First-principles data

## L12 TiAl3 (space group Pm-3m), Pd substituting for Ti, 1 in 8
r2SCAN+rVV10 results
density of states within about 0.4 eV of the Fermi energy: 0.436 states/eV per atom

## Y2MnAsO8 (space group I-4m2), (100) surface, 3.5 Å film
DFT (r2SCAN) results
E_vac − E_CBM: 4.62 eV

## TiV2Mn (space group Immm), (100) surface, 4.4 Å film
PBEsol+DMFT results
calculated bandgap energy: 0.00 eV

## ZrTiTe4 (space group P2/m), Y substituting for Zr, 1 in 4
r2SCAN+rVV10 results
density of states within about 0.4 eV of the Fermi energy: 0.289 states/eV per atom

## Cd₄ZnSeTe₄ (space group I4̄m2)
DFT (r2SCAN) results
volume per atom: 32.5 Å³ per atom

## V₂CoRu (space group P4/mmm)
r2SCAN+rVV10 results
net spin moment: 0.67 μ_B/atom

## Mg₃Cd₃S₂Se₄ (space group Cm), neutral magnesium vacancy (V_Mg) (site 2 of 3), 36 atoms per supercell, pure elements as reference
DFT (PBEsol) results
remark: doubtful
E_form: 5.25 eV

## GeSi5 (space group Pmn21), (100) surface, 7.7 Å film, hydrogen-capped
HSEsol results
valence band maximum below the vacuum level: 5.08 eV

## Ba2AuCuAs2 (space group P-6m2), Cd substituting for Cu, 1 in 4
DFT (PBEsol) results
density of states within about 0.4 eV of the Fermi energy: 0.340 states/eV per atom

## Hg₄ZnSe₂Te₃ (space group Imm2), (100) face, d_slab = 4.4 Å
PBEsol+D3 results
calculated bandgap energy: 1.41 eV

## Sn₆GeSi₅ (space group Pm), antimony substitutional on silicon (Sb_Si) (site 3 of 5), 1/10 substitution
DFT (PBEsol) results
density of states within about 0.4 eV of the Fermi energy: 0.174 states/eV per atom

## ZrCuGe (space group Pnma), hafnium substitutional on zirconium (Hf_Zr), 1/8 substitution
DFT (LDA) results
density of states within about 0.4 eV of the Fermi energy: 0.444 states/eV per atom

## CoNi₂Ga₃ (space group P4/mmm), platinum substitutional on cobalt (Pt_Co), 1/4 substitution
PBEsol+DMFT results
maximum dynamically screened moment of a d shell in the paramagnetic state: 0.464 μ_B
largest instantaneous d-electron local moment: 1.423 μ_B

## Mg3Cd3Zn2S8 (space group P-4), Ag substituting for Mg (site 1 of 2), 1 in 6
MS1 results
remark: doubtful: it includes the strain energy of another functional's geometry
substitution energy: 3.96 eV

## Sc₃Ni₃LiZn₂Al₃ (space group Imm2)
hybrid DFT (HSE06) results
formation energy from the elements: -0.50 eV/atom

## Sr₃SmRhO₆ (space group R3̄c)
DFT (PBEsol) results
cell parameter a: 9.726 Å
unit cell dimension c: 11.36 Å
experiment: a = 9.786, c = 11.481 Å (powder X-ray diffraction)

## VRh₃ (space group Pm3̄m), zirconium substitutional on vanadium (Zr_V), 1/8 substitution
TM results
remark: doubtful: it includes the strain energy of another functional's geometry
substitution energy: -1.08 eV

## CsPdBr₃ (space group C2/c), (110) face, d_slab = 19.0 Å
hybrid DFT (HSE06) results
calculated min. direct gap: 2.348 eV

## Ti4AuAsN2 (space group P-6m2), P substituting for As, 1 in 4
DFT (PBEsol) results
substitution energy: -0.58 eV

## Ga₅Al₂As₂Sb₅ (space group P1)
DFT (PBEsol) results
calculated HOMO-LUMO energy gap ΔE_HL: 0.067 eV

## Sc₈C₃O (space group R3̄m), neutral scandium vacancy (V_Sc) (next to 2 C and 1 O), 48 atoms per supercell, pure elements as reference
DFT (PBEsol) results
E_form: 3.41 eV

## SrGe2 (space group Pnma), neutral Ge vacancy (site 2 of 3), 24-atom cell
r2SCAN+D3(BJ)-ATM results
net spin magnetic moment per cell: 2 μ_B
maximum site-projected spin moment: 0.167 μ_B

## BiSBr (space group P2₁/m)
HSE06+D3 results
volume per atom: 31.2 Å³ per atom
experiment: BiSBr (Pnma): volume 26.00 Å³/atom (diffraction)

## Cd₂SSe (space group Pmm2), neutral selenium vacancy (V_Se) (site 1 of 3), 32 atoms per supercell, pure elements as reference
DFT (r2SCAN) results
E_form: 2.93 eV

## Mg₂LaAu₄Zn (space group R3̄m), (101̄0) face, d_slab = 5.2 Å
DFT (PBEsol) results
calculated bandgap energy: 0.00 eV

## ScSe (space group P6̄m2), (112̄0) face, d_slab = 16.3 Å
hybrid DFT (HSE06) results
remark: doubtful: it includes the strain energy of another functional's geometry
γ_surf: 0.73 J m-2

## CsMoO₃ (space group P2₁/m), (110) face, d_slab = 8.0 Å
r2SCAN+rVV10 results
maximum site-projected spin moment: 0.946 μ_B

## Hf₂TiTe₆ (space group C2/m), 2D slab, 2L
r2SCAN+D3(BJ) results
mean nearest-neighbor separation: 2.826 Å
thickness between the outermost atoms: 10.51 Å
average interlayer spacing: 6.947 Å

## double perovskite K₂LiAlH₆, neutral potassium vacancy (V_K), 40 atoms per supercell, pure elements as reference
DFT (PBEsol) results
E_form: 3.13 eV

## AgGa2S3I (space group P1)
evGW0@r2SCAN results
calculated largest gap near E_F: 2.564 eV
calculated HOMO-LUMO energy gap ΔE_HL: 2.564 eV

## FrMnBr3 (space group P63/mmc)
DFT (PBEsol) results
remark: not the ground state
formation energy from the elements: -1.30 eV/atom

## Ni2In3 (space group P-3m1), Ru substituting for In (11-fold site), 1 in 18
DFT (PBEsol) results
substitution energy: 1.67 eV